crystal  symmetry  case  functional  remark  result  experimental value
TiNbN$_{2}$  #123  +0.8% uniaxial strain along [001]  SCAN  -  energy difference ΔE with respect to the unstrained lattice 0.962 meV atom⁻¹; σ$_{uniaxial}$ (tensile > 0) 4.048 GPa  -
AlGaSb2  P3m1  -  r²SCAN+D3(BJ)-ATM  -  computed min. direct gap 0.560 eV  -
Co$_{3}$PtNi$_{3}$  #160  +1% uniaxial strain along [0001]  EAM (force field)  -  average volume per atom 11.6 Å³/atom  -
Pb6Cd2S3Se5  Pm  -  r2SCAN meta-GGA  -  a-axis length 7.316 Å; b 4.225 Å; length of lattice vector c 14.04 Å; mass density 7.613 g/cm3; mean nearest-neighbor separation 2.936 Å; conventional-cell β 100.1 °  -
AlBN2  Cm  +1.6% biaxial strain in the (100) plane  PET-MAD-S 1.6 (machine-learned potential)  -  energy difference ΔE with respect to the unstrained lattice 9.363 meV atom⁻¹; ⟨σ$_{∥}$⟩ (tension positive) 10.38 GPa  -
Ga3AlAs2Bi2  Pm  +2% biaxial strain in the (001) plane, other dimensions held  DFT (PBEsol)  -  electronic DOS in a window of about ±0.2 eV centered on the Fermi energy 0.090 states/eV per atom  -
MgZn$_{3}$S$_{2}$Se$_{2}$  #156  at 8 GPa  DFT (PBEsol)  -  directionally averaged hole effective mass (harmonic mean) 0.355 m₀  -
Pt$_{2}$Ni$_{3}$Cu$_{5}$  #12  +3% uniaxial strain along [100], other dimensions held  DFT (PBE)  -  energy difference ΔE with respect to the unstrained lattice 9.524 meV atom⁻¹; σ$_{uniaxial}$ (tensile > 0) 7.903 GPa  -
Mo  Im-3m  at 5 GPa  DFT (PBE)  -  average volume per atom 15.6 Å³/atom  Mo (Im-3m) at ambient pressure: volume = 15.57 Å³/atom (diffraction)
h-boron nitride  -  -1.5% biaxial strain in the (0001) plane  rev-vdW-DF2  doubtful  directionally averaged hole effective mass (harmonic mean) 0.916 m₀  -
MgMn2Se3  Cmcm  +3% biaxial strain in the (001) plane  DFT-LDA  -  largest atomic spin magnetic moment 4.088 μB  -
Cu$_{2}$GaAlO$_{4}$  #12  -0.5% biaxial strain in the (001) plane  DFT (PBE)  doubtful  strain perpendicular to the (001) plane 0.380 %  -
NaSbSeTe  #160  -  DFT (PBE)  -  formation energy per atom -0.55 eV/atom  -
W$_{4}$Mo$_{2}$Ir$_{3}$Ag$_{3}$  #6  -  PET-OMAD-S (machine-learned potential)  -  bulk modulus K 268 GPa  -
WCu  #166  -1.5% biaxial strain in the (0001) plane  DFT (PBEsol)  -  average volume per atom 13.6 Å³/atom  -
CaSnZr2O6  P4/mmm  -  DFT (PBEsol)  without LO-TO splitting  highest-frequency Γ mode without LO–TO splitting 789 1/cm  -
Mg$_{2}$Zn$_{5}$O$_{7}$  #8  +1.2% biaxial strain in the (001) plane  DFT (PBEsol)  -  a-axis length 14.13 Å; b 3.277 Å; length of lattice vector c 7.840 Å; mass density 4.818 g/cm3; mean nearest-neighbor separation 1.978 Å; minimum first-shell coordination distance d$_{min}$ of O 1.972 Å  -
Hf$_{3}$Zr$_{3}$N$_{4}$  #12  -1.5% uniaxial strain along [001]  PET-OMAD-S (machine-learned potential)  -  average volume per atom 13.8 Å³/atom  -
WMn$_{2}$Sn  #225  +3.6% biaxial strain in the (001) plane  DFT (PBE)  -  average volume per atom 14.8 Å³/atom  unstrained WMn2Sn (Fm-3m): volume = 15.75 Å³/atom (diffraction)
ZrTiSn$_{2}$S$_{8}$  #12  -2.4% biaxial strain in the (001) plane  r2SCAN meta-GGA  -  energy difference ΔE with respect to the unstrained lattice 9.688 meV atom⁻¹; ⟨σ$_{∥}$⟩ (tension positive) -2.858 GPa  -
Ga3AlP3As  Cm  +1.5% biaxial strain in the (001) plane  HSE06@PBE  -  computed band gap 1.92 eV  -
CoAu$_{2}$Ag  #25  -  DFT-LDA  -  electronic DOS in a window of about ±0.2 eV centered on the Fermi energy 1.149 states/eV per atom; mean carrier speed at the Fermi energy 2.573 10⁵ m/s; electron spin polarization in an energy window around E$_{F}$ -72.70 %; largest atomic spin magnetic moment 1.764 μB  -
CdZn$_{7}$Te$_{8}$  #160  +2% biaxial strain in the (0001) plane  PBE+D4  -  m$_{e}$* 0.07 m₀  -
Si$_{2}$GeSn  #115  -  DFT-LDA  -  average volume per atom 23.5 Å³/atom  -
LaYAl2O6  R32  +1.5% biaxial strain in the (10-10) plane, other dimensions held  DFT (PBE)  doubtful: the cells may differ in a second way, such as a distortion that only some of them made, so their differences needn't come from the stated change  computed min. direct gap 4.295 eV  -
KLi2F3  Immm  at 4.5 GPa  PBE+D4  -  m$_{e}$* 0.66 m₀  -
VSeO$_{4}$  #14  spins ferromagnetic  PBE0  -  computed band gap 4.05 eV  -
Ti$_{2}$GaSeS$_{2}$  #5  -  PET-OMat-S (machine-learned potential)  -  average volume per atom 17.1 Å³/atom  -
CaCd2P2  P-3m1  +1% biaxial strain in the (0001) plane  PBE+D3  -  computed band gap 0.90 eV  unstrained CaCd2P2 (P-3m1): band gap = 1.58 eV (powder, photoluminescence)
GaS (gallium monosulfide)  -  2D sheet  HSE06@PBE  -  ionization energy 6.80 eV  -
Sr$_{2}$ZrPbO$_{6}$  #123  -  DFT (PBEsol)  -  m$_{e}$* 0.23 m₀  -
Ga$_{5}$P$_{2}$As$_{2}$Sb  #8  +1% biaxial strain in the (001) plane  DFT (PBEsol)  -  average volume per atom 22.9 Å³/atom  -